Calculated properties

VRuRhPt (space group Pmmm)
functional: GGA-PBEsol
volume: 13.5 Å³ per atom

FeB-type MnB (space group Pnma), -1% biaxial strain in the (100) plane
functional: r²SCAN+rVV10
net moment: 1.04 μB per atom
measured: unstrained MnB (Pnma): saturation moment per atom = 0.9153 μB (polycrystal, 96.2% dense, 5 K, SQUID magnetometry)

La3YO6 (space group P3m1)
functional: r²SCAN
volume: 15.7 Å³ per atom

Sn2GePb5 (space group Cmm2), +1% biaxial strain in the (001) plane
functional: HSE
density of states within about 0.2 eV of the Fermi level: 0.147 states/eV per atom
energy relative to the unstrained cell: 1.092 meV/atom
mean in-plane stress, positive in tension: 0.477 GPa

AuAl (space group Pm-3m), on the lattice of PdAl
functional: GGA-PBEsol
density of states within about 0.2 eV of the Fermi level: 0.278 states/eV per atom
mean Fermi velocity: 10.98 10⁵ m/s

MnRh (space group Pm-3m)
functional: SevenNet-l3i5 (machine-learned potential)
remark: not the ground state
volume: 14.1 Å³ per atom
measured: volume = 14.20 Å³/atom (diffraction)

LaZn3Al (space group I4mm)
functional: WC
volume: 19.0 Å³ per atom

Pb2Zn4S5Se (space group R3m), on the lattice of Hg2Zn4S5Se
functional: HSE
remark: without LO-TO splitting
top optical phonon: 381 cm⁻¹

RbSeO4 (space group P-1)
functional: r²SCAN
remark: doubtful: it relaxed to a cell whose proportions differ from the given one's by over 8%
volume: 18.1 Å³ per atom

Mg2Cd2BeSe5 (space group Imm2)
functional: vdW-DF3-opt2
volume: 25.2 Å³ per atom

CuAuSn (space group F-43m)
functional: PET-OMAD-S (machine-learned potential)
remark: without LO-TO splitting
top optical phonon: 188 cm⁻¹

BaSi6N8O (space group Imm2), at 6 GPa
functional: HSE
calculated band gap: 5.63 eV

Hf3PtS3Se5 (space group P3m1)
functional: HSE
mean electron mass: 0.55 electron masses

TaNbGe3As (space group Cm)
functional: AM05
remark: doubtful: it includes the strain energy of another functional's geometry
energy of formation: -0.17 eV per atom

CdInAsS (space group R3m)
functional: mBJ
mean electron mass: 0.12 electron masses

CsCdTlF4 (space group I4mm)
functional: r²SCAN
remark: doubtful: two programs disagree under PBEsol; without LO-TO splitting
top optical phonon: 410 cm⁻¹

CaTlSeI (space group R3m)
functional: r²SCAN
hole mass (harmonic mean over directions): 0.470 m_e

Na2ZnPbSeS3 (space group Cm)
functional: PET-OMAD-S (machine-learned potential)
shear modulus (Hill average): 5.79 GPa
Young's modulus (Hill average): 16.44 GPa
Poisson's ratio (Hill average): 0.419
longitudinal speed of sound in a polycrystal: 3.259 km/s
transverse speed of sound in a polycrystal: 1.217 km/s
elastic Debye temperature: 138.5 K

BaMgC2N4 (space group P2/m)
functional: HSE
remark: doubtful: the cell and its end members may not have kept one structure
energy of mixing from MgCN2 and BaCN2 in the R-3m structure: 109.6 meV/atom

PtCu2Al2 (space group P3m1)
functional: GGA-PBEsol
density of states within about 0.2 eV of the Fermi level: 0.317 states/eV per atom
shear modulus (Hill average): 57.17 GPa
Young's modulus (Hill average): 150.9 GPa
elastic constant C11: 217.7 GPa
elastic constant C12: 111.7 GPa
elastic constant C13: 77.45 GPa

ZrNiSi (space group P-62m)
functional: GGA-PBEsol
energy of formation: -0.91 eV per atom

CdHgSe2 (space group R3m)
functional: GGA-PBEsol
lowest optical phonon at the zone centre (negative if imaginary): 20.31 cm⁻¹

Mg3Hf2ZrIr3In3 (space group Imm2)
functional: GGA-PBEsol
volume: 17.5 Å³ per atom

CaCdSn2P4 (space group I-4)
functional: MN15-L
hole mass (harmonic mean over directions): 0.373 m_e